Simulation summary

LiHgNiF6 (space group #163) was studied in PBE+U, where its mean atomic volume equals 12.8 Å³ per atom. Within GFN1-xTB (tight binding), WMoS4 (space group #8) ((100) biaxial strain, ε = -2.4%) is found to have an orientationally averaged effective hole mass (harmonic average) of 0.839 m_e, a strain energy Es of 13.91 meV atom⁻¹ and a mean biaxial stress (tension positive) of -5.638 GPa. CsCl-type CoAl was studied in PBEsol, where its mean atomic volume equals 11.2 Å³ per atom. GaAlSb2 (space group #160) was studied in GW (G0W0 from PBE), where its calculated energy gap equals 0.89 eV. Within AM05, BaSrO2 (space group #166) (-3.6% biaxial strain in (11-20), no Poisson relaxation) is found to have a strain energy Es of 32.58 meV atom⁻¹ and a mean biaxial stress (tension positive) of -8.287 GPa. Within PBE, YAlN2 (space group #166) is found to have a static dielectric constant of 36.9. Within PET-OMat-S (machine-learned potential), CaCl2-type CaBr2 (space group #58) (-0.5% uniaxial deformation along [010]) is found to have a mean atomic volume of 34.4 Å³ per atom. As measured, unstrained CaBr2 (Pnnm) has a volume of 32.74 Å³/atom (diffraction). LaYTa2O8 (space group #3) (+2% biaxial strain in (010), no Poisson relaxation) was studied in PBEsol, where its calculated energy gap equals 3.88 eV. Within WC, Co2Te3 (space group #148) is found to have a net magnetization of 0.12 μB per atom. AlGaMgO4 (space group #160) was studied in PBE, where its density equals 4.128 g cm⁻³, its ⟨dNN⟩ equals 1.946 Å, its lattice parameter a equals 3.174 Å, its c-axis length equals 25.60 Å and its average distance from the Al site to its 6 nearest neighbors equals 2.049 Å. Within PET-OMat-S (machine-learned potential), NiAl (space group #166) is found to have a total energy with respect to the Amm2 structure of 69.07 meV atom⁻¹. Within PBE, SnGeO4 (space group #82) (remark: doubtful) is found to have an orientationally averaged effective hole mass (harmonic average) of 4.165 m_e. Within LDA, CoPtCu2 (space group Cmmm) (on the lattice of CoNiCu2) is found to have a net magnetization of 0.43 μB per atom. zinc-blende CdS (-3% uniaxial deformation along [001]) was studied in r²SCAN, where its strain energy Es equals 1.876 meV atom⁻¹ and its tension-positive uniaxial stress equals -0.693 GPa. An isolated sheet of Bi2S3 was studied in PBEsol, where its CBM depth below vacuum equals 5.37 eV. Within LDA, CSi9 (space group I-4) is found to have an average electron effective mass of 0.25 m_e. Within PET-OMat-S (machine-learned potential), CoNiAl4 (space group #166) (remark: without LO-TO splitting) is found to have a top zone-centre optical mode of 310 cm-1. Within PBEsol, CTiO4 (space group #65) is found to have a ΔHf of -1.06 eV atom⁻¹. Within BLYP, InGa5P5As (space group #156) (+2% uniaxial deformation along [0001]) is found to have a calculated energy gap of 0.55 eV. Within LDA, HgZnSSe (space group #160) (+3% biaxial strain in (0001), no Poisson relaxation) is found to have a frequency of the lowest Γ-point optical mode (negative values denote imaginary frequencies) of 38.10 cm-1. Within PBE, Na2LaYO4 (space group #12) is found to have an average electron effective mass of 0.45 m_e. cuprite Cu2O (+0.75% uniaxial deformation along [001]) was studied in PBE, where its mean atomic volume equals 13.5 Å³ per atom. When unstrained Cu2O (Pn-3m) is measured, the volume is 12.96 Å³/atom (diffraction). Hf2Nb3N5 (space group #139) was studied in SCAN (remark: doubtful: it includes the strain energy of another functional's geometry), where its ΔHf equals -1.43 eV atom⁻¹. AlBAs2 (space group #160) was studied in LDA (remark: without LO-TO splitting), where its top zone-centre optical mode equals 639 cm-1.